Simulation summary

formula, symmetry, case, functional, remark, magnetic moment per atom [μB per atom], experiment
CoPd2NiAl4, I4mm, -, WC, -, 0.06, -
LiLaVAs2, "Pmmm, No. 47", +2.4% biaxial strain in the (100) plane, GGA-PBEsol, -, 0.42, -
VS2, -, "freestanding sheet, on the lattice of SnS2", optB88-vdW, -, 0.34, -
antiperovskite Fe3RhN, -, +1% biaxial strain in the (001) plane, GGA-PBE, -, 1.83, unstrained Fe3RhN (Pm-3m): net moment = 1.66 μB/atom (from the saturation magnetisation)
EuPt5Bi, "R-3, No. 148", -, PBE+U, -, 0.97, -
TiVCl6, "P-31m, No. 162", +1.6% uniaxial strain along [0001], PBE+D3(BJ), -, 0.26, -
BiFeO3, "R3c, No. 161", -1% biaxial strain in the (0001) plane, GGA-PBEsol, not the ground state, 0.62, "BiFeO3 (perovskite): saturation moment per atom = 0.01 μB (in a saturating field, 5 K, weak ferromagnetism of canted antiferromagnet, epitaxial film, SQUID magnetometry)"
Co2Ni3Cu2, R3m, -, GGA-PBE, -, 0.73, -
Fe2CoPt, Amm2, +3% uniaxial strain along [001], LDA, -, 1.86, -
Bi2RuCoO6, "P4/mmm, No. 123", -, GGA-PBE, -, 0.32, -
HgMnTe2, "Cm, No. 8", on the lattice of CdMnTe2, GGA-PBE, -, 0.00, -
Na4AuNiO5, "Cmcm, No. 63", -, r²SCAN, -, 0.00, -
HfNb2TiO8, "Cmm2, No. 35", +3% biaxial strain in the (010) plane, LDA, -, 0.07, -
Sr2MnFeO6, "P4/mmm, No. 123", "+1.5% biaxial strain in the (001) plane, other dimensions held", GGA-PBEsol, -, 0.67, -
RhCo3, "Cmmm, No. 65", "+1.6% biaxial strain in the (010) plane, other dimensions held", GGA-PBEsol, -, 1.46, -
Nb5Mn5Si6, "P31m, No. 157", -, GGA-PBEsol, -, 0.57, -